| Formula | Symmetry | System | Method | Remark | Result | observed |
|---|---|---|---|---|---|---|
| cinnabar-type CdTe | P3_121 | - | PET-OMat-S (machine-learned potential) | - | volume 32.3 Å³ per atom | CdTe (F-43m): volume 34.01 Å³/atom (diffraction) |
| orthorhombic Sn2In3Ni3 | Pmm2 | - | MACE-MPA-0 (machine-learned potential) | - | lowest optical phonon at the zone centre (negative if imaginary) -72.38 cm⁻¹ | - |
| trigonal Nb4Ta3ZrN8 | P3m1 | (0001) biaxial strain, ε = -1% | PBE | - | volume 10.7 Å³ per atom | - |
| PtMo3Te8 | Pmm2 | +1.5% biaxial strain in the (010) plane | LDA | - | calculated band gap 0.00 eV | - |
| tetragonal Li5Cl4Br | I4/mmm | at 16 GPa | PBEsol | - | mean electron effective mass 0.39 electron masses | - |
| cubic PbCsCl3 | Pm-3m | - | PBE | - | mean electron effective mass 0.28 electron masses | - |
| A15 GaV3 | Pm-3n | - | PBEsol | - | volume 13.2 Å³ per atom | - |
| monoclinic AlGaYN3 | Cm | uniaxial strain ε = -1.5% along [100] | HSE06@PBE | - | calculated smallest direct gap 3.875 eV | - |
| rhombohedral SbBr3 | R-3 | - | PBE+D3(BJ) | - | calculated smallest direct gap 2.293 eV | - |
| monoclinic NbCu4Li3O8 | C2/m | uniaxial strain ε = -2.4% along [001] | MACE-MPA-0 (machine-learned potential) | - | volume 10.0 Å³ per atom | - |
| VSeTe | - | 2D slab, uniaxial ε = +2% along the shortest lattice translation | PBE | doubtful: the gap is so narrow that the bands may be inverted | hole mass (harmonic mean over directions) 0.923 m_e | - |
| trigonal HfSi2CGe2 | P3m1 | - | PBE | - | density of states within about 0.2 eV of the Fermi level 0.408 states/eV per atom | - |
| Mo2SSe3 | - | sheet, +3.2% uniaxial strain along a shortest lattice vector | PBE | - | calculated smallest direct gap 1.355 eV | - |
| tetragonal Au2LaSi2 | I4/mmm | - | PET-MAD-S 1.6 (machine-learned potential) | - | volume 19.5 Å³ per atom | volume 19.15 Å³/atom (diffraction) |
| cubic GeZrO3 | Pm-3m | - | PBEsol | - | density 5.138 g/cm³; mean distance to the nearest neighbour 2.215 Å; lattice constant a 4.091 Å; mean distance from the Zr site to its 6 nearest neighbours 2.045 Å | - |
| trigonal MgPbSSe | P3m1 | - | PET-OMat-S (machine-learned potential) | - | elastic constant C11 44.57 GPa; elastic constant C12 28.96 GPa; elastic constant C13 33.88 GPa; elastic constant C33 55.37 GPa; elastic constant C44 -3.65 GPa | - |
| monoclinic Al4In3P5As2 | Cm | - | PBE | - | mean electron effective mass 0.11 electron masses | - |
| monoclinic Si2CGe | Cm | (010) biaxial strain, ε = -2% | PBEsol | - | longest distance from Ge to its first shell of neighbours 2.359 Å; strain normal to the (010) plane 2.076 % | - |
| orthorhombic Pb2SbTaO6 | Pmm2 | - | r2SCAN+rVV10 | - | mean electron effective mass 0.51 electron masses | - |
| monoclinic ZrSi2N4 | Pm | uniaxial strain ε = -3.6% along [010] | PET-OMat-S (machine-learned potential) | - | volume 12.1 Å³ per atom | - |
| trigonal Al3GaIn2N6 | P3m1 | - | PBE | - | mean electron effective mass 0.17 electron masses | - |
| fcc Sb | - | - | PBE | - | volume 27.8 Å³ per atom | volume 24.49 Å³/atom (diffraction) |
| cubic Al4CdMgO8 | F-43m | - | r²SCAN | - | mean electron effective mass 0.36 electron masses | - |
| rock-salt PbTe | Fm-3m | - | GW (G0W0@PBE) | - | calculated band gap 0.88 eV | band gap 0.29 eV (cubic, 300 K) |